Calculated properties

GaAl$_{2}$N$_{3}$ (No. 71), under biaxial strain of +0.75% in the (010) plane
functional: HSEsol
theoretical VBM–CBM gap: 4.00 eV
experiment: GaAl2N3 (alloy, P63mc): band gap = 4.87 eV (film, optical transmittance and reflectance)

Y$_{2}$GeS (No. 166)
functional: DFT (PBEsol)
lowest zone-center optical phonon frequency (negative if imaginary): 135.0 cm-1

Li$_{2}$Al$_{2}$SeTe$_{3}$ (No. 5)
functional: r2SCAN meta-GGA
volume: 28.3 Å3/atom

KAs$_{4}$O$_{6}$Br (No. 191)
functional: DFT (PBEsol)
volume: 18.0 Å3/atom
experiment: volume = 17.91 Å³/atom (diffraction)